Task: estimate the r2SCAN+rVV10 result for Mo2PtS6 (P-3m1).
Answer: calculated band gap E_g 0.0 eV

Task: estimate the OFR2 result for Cr2 Mo3 (No. 123).
Answer: calculated band gap E_g 0.0 eV

Task: estimate the HSE06+D3 result for O2 S1 (No. 41).
Answer: calculated band gap E_g 4.5 eV

Task: estimate the HSE06 result for TaCu5 (P4/mmm).
Answer: calculated band gap E_g 0.0 eV

Q: What does vdW-DF3-opt1 give for Br2 I2 Ti1 (No. 65) (+1.8% shear strain between [001] and [100])?
A: The calculated band gap E_g is 0.3 eV.

Q: What does LDA give for Sn3Se3S2Te (Cm)?
A: The calculated band gap E_g is 0.4 eV.

Q: What does HSE06 give for hexagonal-diamond Ge (P63/mmc)?
A: The calculated band gap E_g is 0.3 eV.

Task: estimate the HSE06 result for ZrNbAl6 (Amm2).
Answer: calculated band gap E_g 0.0 eV

Task: estimate the HSE06 result for Br3 K1 Yb1 (No. 221) (+1.5% biaxial strain in the (111) plane, other dimensions held) (remark: 4f levels left out).
Answer: calculated band gap E_g 5.0 eV

Task: estimate the mBJ result for O4 Sb1 Y1 (No. 141).
Answer: calculated band gap E_g 4.4 eV

Q: What does DD-r2SCANH give for C2H6Br2SSe (No. 14) (at 1 GPa)?
A: The calculated band gap E_g is 4.1 eV.

Q: What does LDA give for Co1 In2 (No. 225) (on the lattice of PdIn2)?
A: The calculated band gap E_g is 0.0 eV.

Q: What does LDA give for Ag2Cu2Al (Imm2) (-3% uniaxial strain along [100], other dimensions held)?
A: The calculated band gap E_g is 0.0 eV.

Q: What does r2SCAN give for Ca4 O10 Zr3 (No. 139) (on the lattice of Sr4Zr3O10)?
A: The calculated band gap E_g is 3.7 eV.

Task: estimate the HSE06 result for Al3 Cu1 Li1 Ni1 Y3 (No. 190) (+2.4% biaxial strain in the (0001) plane).
Answer: calculated band gap E_g 0.0 eV

Task: estimate the r2SCAN result for Al1 As2 Ga4 P3 (No. 44).
Answer: calculated band gap E_g 1.6 eV

Q: What does HSE06 give for Fe1 O4 Rb2 (No. 63) (spins ferromagnetic)?
A: The calculated band gap E_g is 3.2 eV.

Task: estimate the HSE06+D3 result for C6H12N2PdS4 (No. 2) (at 6 GPa).
Answer: calculated band gap E_g 3.1 eV

Task: estimate the SCAN result for Al4 Ba1 (No. 139) (-0.75% biaxial strain in the (001) plane).
Answer: calculated band gap E_g 0.0 eV

Q: What does r2SCAN give for D03 Ni3Sn (at 8 GPa)?
A: The calculated band gap E_g is 0.0 eV.
As measured, Ni3Sn (P63/mmc) at ambient pressure has a band gap of 0 eV (a metal, no gap).

Q: What does HSE06 give for CoRu7 (Fm-3m) (on the lattice of CoNi7)?
A: The calculated band gap E_g is 0.0 eV.

Task: estimate the HSE06 result for Bi1 H1 In1 Rb1 (No. 156).
Answer: calculated band gap E_g 0.5 eV

Task: estimate the HSE06 result for Ba1 Fe1 La1 Mg2 (No. 123).
Answer: calculated band gap E_g 0.0 eV

Task: estimate the r2SCAN result for Mn1 Mo1 Ni2 Ti4 (No. 123).
Answer: calculated band gap E_g 0.0 eV